DFT results

Compound  Space group  Case  Functional  Remark  Atomic volume [Å^3/atom]  measured
SnHg3ZnTe5  R3m  -  r2SCAN+SOC  -  35.7  -
WCrV4  P2/m  -  MACE-MPA-0 (machine-learned potential)  -  13.6  -
AgScY  I4mm  -  OFR2  -  23.8  -
In2CuAsSe2  I-4m2  (001) plane strained biaxially by -1.5%  PBEsol+SOC  -  25.1  -
TaHf2W3  P4/mmm  -  TPSS  -  17.7  -
WSSe  R3m  (0001) plane strained biaxially by +1.5%  r2SCAN+D3(BJ)  -  19.6  -
CrTiSe2  P-31m  -  N12  doubtful  15.4  -
Cd2ZnBeSeTe3  Amm2  -  DFT-r2SCAN  -  28.6  -
Hf3Zn2Ga  P4/mmm  -  DFT-r2SCAN  -  17.8  -
N  Cmcm  -1.5% uniaxial strain along [010]  rev-vdW-DF2  doubtful: two programs disagree under rev-vdW-DF2  21.2  -
MgTe  F-43m  -  PET-OMat-S (machine-learned potential)  -  34.5  MgTe (P63mc): volume = 33.00 Å³/atom (diffraction)
Sc2CuAuC  P4/mmm  at 4 GPa  r2SCAN+rVV10  -  15.1  -
Sr3PBr3  Pm-3m  -  DFT-PBEsol  -  32.9  -
CoFe3B2  Fmm2  -  DFT-PBEsol  -  8.5  -
Zr3Pd5AuAl3  Imm2  -  HSE03  -  16.8  -
MoTi2C2  Cm  -  DFT-PBEsol  -  11.4  -